Crystal, Symmetry, Theory, Atomic volume [Å^3/atom], experiment
A15 Nb3Pb, -, rVV10, 20, volume = 18.30 Å³/atom (diffraction)
BiSb3Se4Cl4, "Cm, No. 8", r2SCAN+D3(BJ), 29, -
La2Lu2Te2SeS, "P2/m, No. 10", HSEsol, 27, -
Ta3AsP2, P-6m2, MACE-MPA-0 (machine-learned potential), 16, -
Zr4RuOs3Fe4Sn4, "P-43m, No. 215", r2SCAN, 16, -
rhombohedral LaOF, -, PBEsol, 16, volume = 15.96 Å³/atom (diffraction)
Cu2HgSnSe3S, "Cm, No. 8", optB88-vdW, 25, -
Hg4Zn6SeSTe8, "Cm, No. 8", PET-MAD-S 1.6 (machine-learned potential), 30, -
CuGeAsS, "R3m, No. 160", PBEsol, 20, -
Ta3WRu2, "Imma, No. 74", r2SCAN, 16, -
ZrPt2S2Se4, "Cm, No. 8", HSE06+D3, 22, -
Mg3MnSn2Br18, P-1, r2SCAN, 28, -
Mg6Pt8ZnCd, "Cmmm, No. 65", MACE-MPA-0 (machine-learned potential), 16, -
RbNaCdO2, "C2/c, No. 15", SCAN+rVV10, 18, -
Mg4La4ZnCd3In4, "P-43m, No. 215", PBEsol, 25, -
Y2Fe2In, "P2/m, No. 10", LDA, 19, -
Ba2Sr2P2O, I4/mmm, r2SCAN, 29, -
HfZr2NbS8, C2/m, LDA, 20, -
Hf4Ta3NbN4, "I4mm, No. 107", r2SCAN+SOC, 14, -
Sr2Ir2Si5Ge, "Amm2, No. 38", PBEsol, 18, -
Ti6AlPb, "P-3m1, No. 164", PET-OMAD-S (machine-learned potential), 17, -
Zr3Co, "Cmcm, No. 63", r2SCAN+rVV10, 20, volume = 19.83 Å³/atom (diffraction)
CaMg4La5, "P4/mmm, No. 123", r2SCAN, 33, -
SiGe2, "C2221, No. 20", GAM, 21, -